DFT results

| formula | symmetry | system | method | remark | result | measured |
|---|---|---|---|---|---|---|
| Mg4SiGeO8 | F-43m | - | DFT (LDA) | - | directional harmonic mean hole mass ⟨1/mh*⟩⁻¹ 2.116 m_0 | - |
| Sc2TeSeH2 | P-6m2 | - | DFT-r2SCAN | - | volume per atom 15.3 Å^3/atom | - |
| CuSeO3 | P-1 | at 6 GPa | r²SCAN+D3(BJ) | not the ground state | a-axis length 3.509 angstrom; cell parameter along the b axis 5.348 angstrom; lattice parameter c 6.596 angstrom; crystal density 5.410 g/cm3; mean distance to the closest neighbouring atom 1.754 angstrom; minimum first-shell distance around O 1.670 angstrom | - |
| NaTlFe2S4 | Cm | - | AM05 | not the ground state; doubtful | N(E) within ~0.4 eV of EF 0.753 states/eV per atom | - |
| Rh2O3(II)-type Ga2O3 | - | -0.5% isotropic strain within the (010) plane | DFT-HSE06 | - | volume per atom 9.3 Å^3/atom | unstrained Ga2O3 (C2/m): volume = 10.44 Å³/atom (273 K, diffraction) |
| stannite ZnCu2SiTe4 | - | at 3 GPa | DFT-PBEsol | - | frequency of the lowest Γ-point optical mode (negative values denote imaginary frequencies) 46.41 cm-1 | - |
| GaSBr | Pmn21 | - | r²SCAN+D3(BJ) | - | frequency of the lowest Γ-point optical mode (negative values denote imaginary frequencies) 46.91 cm-1 | - |
| Cd2OTe | Pnma | - | PBE0-1/3 | - | volume per atom 22.6 Å^3/atom | - |
| Zn2LaMgGe2 | P-3m1 | - | WC | - | theoretical band gap Eg 0.00 eV | - |
| Ir2Ru2EuBaGe4 | C222 | - | DFT-PBEsol | - | net magnetization 0.68 μB per atom | - |
| Zn3Au2Cu | P4/mmm | - | SevenNet-0 (machine-learned potential) | - | volume per atom 15.2 Å^3/atom | - |
| CdSb2 | Pna2_1 | - | PET-OMAD-S (machine-learned potential) | - | volume per atom 35.1 Å^3/atom | - |